{"compound": "rhombohedral Al4NiRhRu2", "space_group": "R-3m", "system": "neutral Al antisite on the Ru site, 32-atom host supercell, chemical potentials taken from the elemental phases", "method": "PBE", "formation energy [eV]": 1.79}
{"compound": "hexagonal Al6NiRu", "space_group": "P-6m2", "method": "LDA", "volume [Å³/atom]": 14.4}
{"compound": "ZrTiV2Co4Si4", "space_group": "Pm", "method": "LDA", "remark": "doubtful: it includes the strain energy of another functional's geometry", "energy of mixing from TiVCo2Si2 and ZrVCo2Si2 in the Pmn21 structure [meV/atom]": 2.878}
{"compound": "monoclinic Al2Ga2NAs2P", "space_group": "Pm", "method": "PET-MAD-S 1.6 (machine-learned potential)", "energy of mixing from Ga2Al2NP3 and Ga2Al2NAs3 in the Pm structure [meV/atom]": -1.958}
{"compound": "monoclinic AlIn2Sc3N6(1 0 0) slab", "space_group": "C2/m", "system": "9.5 Å slab", "method": "PBEsol", "mean distance to the nearest neighbour [Å]": 2.129, "distance between the film's outermost nuclei [Å]": 7.830, "shortest distance between two atoms [Å]": 2.009}
{"compound": "Sr2LaIn", "space_group": "Fm-3m", "method": "LDA", "remark": "doubtful: it includes the strain energy of another functional's geometry", "energy of mixing from Sr3In and La3In in the Fm-3m structure [meV/atom]": 195.4}
{"compound": "Si3H", "system": "2D sheet", "method": "LDA", "ionization energy [eV]": 4.74}
{"compound": "monoclinic Si3CGe2", "space_group": "Cm", "system": "B replacing Si (site 2 of 6), 1 of 18 replaced", "method": "PBE", "substitution energy [eV]": 0.40}
{"compound": "InSb3Se3Te3", "system": "2D sheet", "method": "HSEsol", "computed band gap [eV]": 0.87}
{"compound": "β-MgCl2", "space_group": "P-3m1", "system": "2D sheet, 4-layer-thick film", "method": "rev-vdW-DF2", "hole mass (harmonic mean over directions) [m_e]": 5.532}
{"compound": "Zn3SSeTe", "space_group": "P3m1", "system": "Sb substituting for Se, 1 in 4", "method": "LDA", "remark": "doubtful", "net spin moment of the cell [μB]": 0.001, "largest spin moment on one atom [μB]": 0.000}
{"compound": "orthorhombic Si2C", "space_group": "Imm2", "method": "AM05", "density of states within about 0.4 eV of the Fermi level [states/eV per atom]": 0.138}
{"compound": "rhombohedral Al4GaPAs4(11-20) slab", "space_group": "R3m", "system": "4.0 Å slab", "method": "PBE", "mean distance to the nearest neighbour [Å]": 2.387, "distance between the film's outermost nuclei [Å]": 2.559, "shortest distance between two atoms [Å]": 2.303}
{"compound": "monoclinic Zn2Cd2SiGeS8", "space_group": "C2/m", "system": "Sb replacing Ge, 1 of 4 replaced", "method": "optB88-vdW", "remark": "doubtful: the moment doesn't fit the electron count, so bands are partly filled on this k-mesh", "net spin moment of the cell [μB]": 0.750, "largest spin moment on one atom [μB]": 0.097}
{"compound": "rhombohedral Al4GaP4As(11-20) slab", "space_group": "R3m", "system": "3.9 Å slab", "method": "HSE06", "computed smallest direct gap [eV]": 3.005}
{"compound": "rhombohedral InHg2AgY4(11-20) slab", "space_group": "R-3m", "system": "7.8 Å slab", "method": "r²SCAN+rVV10", "work function [eV]": 3.78}
{"compound": "SnSi5C4Ge2", "space_group": "P3m1", "system": "neutral Si-on-Ge antisite (3-fold site), 48-atom cell", "method": "LDA", "density of states within about 0.4 eV of the Fermi level [states/eV per atom]": 0.146}
{"compound": "Cs2CuF6", "space_group": "Fm-3m", "method": "PBEsol", "remark": "doubtful: the average over energy may be far from the value at the Fermi level itself, and can even change the other way", "density of states within about 0.4 eV of the Fermi level [states/eV per atom]": 0.342, "spin polarisation near the Fermi level [%]": 81.13}
{"compound": "Si(1 1 1) slab", "system": "slab thickness 18.8 Å, H-passivated", "method": "PBEsol", "ionization energy [eV]": 4.68}
{"compound": "cubic C", "space_group": "Fd-3m", "method": "GFN1-xTB (tight binding)", "bulk modulus [GPa]": 530, "expt.": "bulk modulus 442 GPa (diamond, ultrasonic measurement)"}
{"compound": "TaTiO4", "space_group": "Cmmm", "system": "(010) surface, 13.6 Å film", "method": "vdW-DF-C09", "work function [eV]": 4.42}
{"compound": "GaScPN", "space_group": "I-4m2", "method": "WC", "remark": "doubtful: it includes the strain energy of another functional's geometry", "formation energy [eV/atom]": -0.78}
{"compound": "B20 PtAl", "space_group": "P213", "system": "Sn substituting for Al, 1 in 16", "method": "PBE", "lattice constant a [Å]": 4.945, "mean distance from the doped site to its 7 nearest neighbours [Å]": 2.728, "change in volume per atom [%]": 1.806}
{"compound": "monoclinic V2Cd2O7(1 1 0) slab", "space_group": "C2/m", "system": "5.5 Å slab", "method": "TPSS", "computed smallest direct gap [eV]": 2.681}
{"compound": "4H-CdI2", "system": "S replacing I (site 1 of 2), 1 of 16 replaced", "method": "PBE+D3", "remark": "doubtful: it includes the strain energy of another functional's geometry", "substitution energy [eV]": 1.95}
{"compound": "orthorhombic CaBa5LiNaN2", "space_group": "Amm2", "method": "r2SCAN", "remark": "doubtful: it includes the strain energy of another functional's geometry", "energy of mixing from NaLiBa6N2 and NaLiCa6N2 in the P-6m2 structure [meV/atom]": 10.97}
{"compound": "monoclinic Bi2Sb4Se2Te7", "space_group": "C2/m", "system": "2D sheet, 1-layer-thick film", "method": "PET-OMat-S+D3(BJ) (machine-learned potential)", "formation energy [eV/atom]": -0.13}
{"compound": "monoclinic SnGeSiN4(0 1 0) slab", "space_group": "P21/m", "system": "4.7 Å slab", "method": "HSE06@PBE", "computed smallest direct gap [eV]": 1.110}
{"compound": "tetragonal Ga2In2K(1 0 0) slab", "space_group": "I4/mmm", "system": "6.9 Å slab", "method": "PET-OMAD-S (machine-learned potential)", "surface energy [J/m2]": 0.51}
{"compound": "orthorhombic NiCo5Fe6(0 1 0) slab", "space_group": "Cmmm", "system": "5.9 Å slab", "method": "PBEsol", "density of states within about 0.2 eV of the Fermi level [states/eV per atom]": 0.973, "spin polarisation near the Fermi level [%]": -55.60, "largest spin moment on one atom [μB]": 2.844}
{"compound": "rhombohedral Co2TiHfSb2", "space_group": "R3m", "method": "PBEsol", "shear modulus (Hill average) [GPa]": 85.43, "Young's modulus (Hill average) [GPa]": 216.6, "elastic constant C11 [GPa]": 265.8, "elastic constant C12 [GPa]": 95.84}
{"compound": "tetragonal SnF2(0 0 1) slab", "space_group": "P41212", "system": "15.0 Å slab", "method": "PBE", "mean distance to the nearest neighbour [Å]": 2.129, "distance between the film's outermost nuclei [Å]": 12.22, "shortest distance between two atoms [Å]": 2.087}